[PBEsol] ZrGe2O6 in P-31m, +2.25% shear strain between [11-20] and [0001] (remark: without LO-TO splitting): highest Γ-point phonon frequency = 747 cm^-1
[PET-MAD-S 1.6 (machine-learned potential)] L12 Pt3Ga (remark: without LO-TO splitting): highest Γ-point phonon frequency = 191 cm^-1
[r²SCAN] orthorhombic Ca2MgO3 in No. 71, pressure: 4.5 GPa (remark: without LO-TO splitting): highest Γ-point phonon frequency = 499 cm^-1
[PET-OMAD-S (machine-learned potential)] monoclinic Cu2HfS3 in No. 12 (remark: without LO-TO splitting): highest Γ-point phonon frequency = 361 cm^-1
[PBE0] orthorhombic Sc3InAlN5 in No. 44 (remark: without LO-TO splitting): highest Γ-point phonon frequency = 711 cm^-1
[LDA] In3AlSbP3 in Pmm2 (remark: without LO-TO splitting): highest Γ-point phonon frequency = 397 cm^-1
[HSE06] tetragonal SrAuCuGe2 in No. 119, +0.75% equibiaxial strain in (001) (remark: without LO-TO splitting): highest Γ-point phonon frequency = 223 cm^-1
[PET-OMAD-S (machine-learned potential)] beta-lead(IV) oxide in No. 136, +1.2% equibiaxial strain in (100) (remark: without LO-TO splitting): highest Γ-point phonon frequency = 592 cm^-1; vs observed: unstrained PbO2 (P42/mnm): highest zone-centre phonon = 653 cm⁻¹ (Raman)
[PBEsol] CuAu-ordered CuInS2 in P-4m2, +1.5% biaxial strain in the (110) plane (remark: without LO-TO splitting): highest Γ-point phonon frequency = 301 cm^-1; vs observed: unstrained CuInS2 (I-42d): highest zone-centre phonon = 328 cm⁻¹ (infrared spectroscopy)
[PBEsol] monoclinic MgCdHgZnSe4 in No. 6 (remark: without LO-TO splitting): highest Γ-point phonon frequency = 282 cm^-1
[HSE06] tetragonal BaMgAl3 in No. 119, uniaxial strain ∥ [100]: -1% (remark: without LO-TO splitting): highest Γ-point phonon frequency = 317 cm^-1
[HSE06] tetragonal ordered SrMg0.5Zn0.5 in No. 123, shear strain of +3.38% between the [100] and [001] directions (remark: without LO-TO splitting): highest Γ-point phonon frequency = 166 cm^-1
[MACE-MPA-0 (machine-learned potential)] tetragonal Gd2BiO2 in No. 139, uniaxial strain ∥ [001]: +0.5% (remark: without LO-TO splitting): highest Γ-point phonon frequency = 499 cm^-1
[PBEsol] rhombohedral In5Ga2P5As2 in No. 160, +1.5% equibiaxial strain in (0001) (remark: without LO-TO splitting): highest Γ-point phonon frequency = 353 cm^-1
[PET-OMat-S (machine-learned potential)] GaAl3P3Sb in Cm, at 4 GPa (remark: without LO-TO splitting): highest Γ-point phonon frequency = 439 cm^-1
[HSE06] rhombohedral Hf2ZnN in No. 166, biaxially strained by +2.4% in the (0001) plane, cell otherwise fixed (remark: without LO-TO splitting): highest Γ-point phonon frequency = 506 cm^-1
[PBEsol] monoclinic Pt2Cu2AsPS4 in No. 8 (remark: without LO-TO splitting): highest Γ-point phonon frequency = 433 cm^-1
[LDA] TiCu4 in I4/m (remark: without LO-TO splitting): highest Γ-point phonon frequency = 291 cm^-1
[r²SCAN] rhombohedral Lu2In2GaN5 in No. 166 (remark: without LO-TO splitting): highest Γ-point phonon frequency = 605 cm^-1
[SevenNet-0+D3(BJ) (machine-learned potential)] rhombohedral KAuF6 (potassium hexafluoroaurate) in No. 148 (remark: without LO-TO splitting): highest Γ-point phonon frequency = 554 cm^-1
[SevenNet-l3i5 (machine-learned potential)] tetragonal MnSiAl in No. 131 (remark: without LO-TO splitting): highest Γ-point phonon frequency = 447 cm^-1
[r²SCAN] cubic MnPd2Pb in No. 225, +2.4% equibiaxial strain in (001) (remark: without LO-TO splitting): highest Γ-point phonon frequency = 160 cm^-1
[PET-OMat-S+D3(BJ) (machine-learned potential)] rhombohedral AlGaSnI6 in No. 146 (remark: without LO-TO splitting): highest Γ-point phonon frequency = 365 cm^-1
[GFN1-xTB (tight binding)] Ge5Si in P21 (remark: without LO-TO splitting): highest Γ-point phonon frequency = 304 cm^-1